First-principles data

compound & symmetry & system & theory & remark & result & experimental value \\
\hline
AgZn$_{2}$AlSe$_{4}$ & I$\bar{4}$2m, tetragonal & - & HSE & - & theoretical band gap E$_{g}$ 2.26 eV & - \\
copper deposited on the (100) surface of palladium at 250 K and 0.002 monolayers per second & - & - & PBE barriers and bonds in kinetic Monte Carlo & - & log₁₀ of the surface density of islands in 1/cm² 13.48; uncovered fraction of the seed surface after depositing 1 ML 0.660 % & - \\
HgWO$_{4}$ & C2/c, monoclinic & - & r2SCAN+rVV10 & - & density 9.31 g/cm³; signed distance to the hull of all other phases (positive above) -35 meV/atom; crystal binding energy relative to isolated atoms 5.16 eV/atom & density 9.212 g/cm³ (monoclinic) \\
HfOsP & P$\bar{6}$2m, hexagonal & - & r²SCAN & - & density 14.72 g/cm³; signed distance to the hull of all other phases (positive above) 15 meV/atom; crystal binding energy relative to isolated atoms 6.91 eV/atom; DOS(E$_{F}$) 0.62 per eV per atom & - \\
cation-initiated GaInP$_{2}$ on Ga$_{4}$PAs$_{3}$ under +2.1% strain & - & - & VASP (LAK) & positive if it keeps its carrier in the second material & VB offset 0.296 eV; conduction-band offset ΔE$_{c}$ 0.109 eV & - \\
ThOTe & P4/nmm, tetragonal & - & r²SCAN & - & formation energy from the elements -2.90 eV/atom & - \\
BiIrWO$_{6}$ & P2$_{1}$/c, monoclinic & - & r²SCAN & - & total magnetic moment per atom 0.00 μ_B/atom & - \\
CdPdTe & F$\bar{4}$3m, cubic & - & GGA-PBE & - & total magnetic moment per atom 0.00 μ_B/atom & - \\
BaSr$_{2}$TiO$_{5}$ & P4/mmm, tetragonal & - & r²SCAN & - & V/N 15.4 Å³ per atom & - \\
Nb3S4 & P63/m & (21-30) surface & GGA-PBE & - & surface energy 0.83 J m⁻² & - \\
Cu$_{3}$Pt in the L1_2 structure at platinum richness 0.8 & - & - & VASP (PBEsol) & - & avg. surface energy 1.79 J m⁻²; mean surface stress ⟨f⟩ 1.78 N/m & - \\
TlCaCl$_{3}$ & Pnma, orthorhombic & - & r2SCAN+rVV10 & - & formation energy from the elements -2.18 eV/atom & - \\
CeThN$_{2}$BrCl & P4mm, tetragonal & (001)-oriented surface & r²SCAN & - & surface energy 0.17 J m⁻² & - \\
K$_{2}$SiF$_{6}$ & P$\bar{3}$m1, trigonal & - & r²SCAN & - & theoretical minimum direct band gap 8.70 eV & K2SiF6 (Fm-3m): optical gap 9.6 eV (powder, 7.3 K, exciton peak in synchrotron VUV luminescence excitation spectrum) \\
La$_{3}$Ru$_{7}$B$_{2}$ & R$\bar{3}$m, rhombohedral & - & r²SCAN & - & density 9.71 g/cm³; signed distance to the hull of all other phases (positive above) 89 meV/atom; crystal binding energy relative to isolated atoms 5.93 eV/atom; DOS(E$_{F}$) 0.86 per eV per atom & - \\
Y3Zr7Pt6 & P-62m & - & r²SCAN & - & theoretical band gap E$_{g}$ 0.00 eV & - \\
inverse perovskite Ba$_{3}$PbO & - & - & r2SCAN+rVV10 & - & formation energy from the elements -1.65 eV/atom & - \\
NiAs-type NbS & - & - & GGA-PBE & - & density 6.63 g/cm³; signed distance to the hull of all other phases (positive above) 55 meV/atom; crystal binding energy relative to isolated atoms 5.98 eV/atom; DOS(E$_{F}$) 0.73 per eV per atom & - \\
CsAcOs$_{4}$P$_{4}$ & P4/mmm, tetragonal & - & GGA-PBE & - & formation energy from the elements -0.58 eV/atom & - \\
Al2O3: the α-Al2O3(0001) surface with 2 Cl and 2 H added, structure e4e931 & - & - & our DFT code (PBEsol) & - & energy referenced to the starting point 0.10 eV & - \\
Cd$_{2}$PCl$_{2}$ & P2$_{1}$/c, monoclinic & - & r²SCAN & - & formation energy from the elements -0.91 eV/atom & - \\
platinum (111) held at 25 °C under a pressure of 100 Pa & - & - & our DFT code (PBE) & - & lowest ΔE for place exchange with the second layer 0.00 eV; barrier height for OH + H 0.24 eV; common logarithm of the cleaning duration in seconds 4.56 & - \\
Pd8P & P4/nmm & (113) surface & r²SCAN & - & electron work function 5.07 eV & - \\
PtAl$_{3}$ & P6$_{3}$/mmc, hexagonal & - & r²SCAN & - & density 7.27 g/cm³; signed distance to the hull of all other phases (positive above) 215 meV/atom; crystal binding energy relative to isolated atoms 4.63 eV/atom; DOS(E$_{F}$) 0.42 per eV per atom & - \\